First-principles data

compound & space group & theory & result & experiment \\
\hline
chalcopyrite AgAlSe2 & I-42d & GW (G₀W₀@r2SCAN) & theoretical minimum vertical gap between the valence and conduction bands 2.60 eV; renormalisation factor Z at the valence-band maximum 0.77; quasiparticle weight at the conduction band minimum 0.81; theoretical band-gap energy (incl. SOC) 2.56 eV; theoretical SOC-corrected minimum direct gap 2.56 eV & band gap 2.55 eV \\
La2FeIr4P3 & P-4m2 & r²SCAN & absolute value of the spin moment μ$_{S}$ at the Fe site (SOC included) 2.81 Bohr magnetons & - \\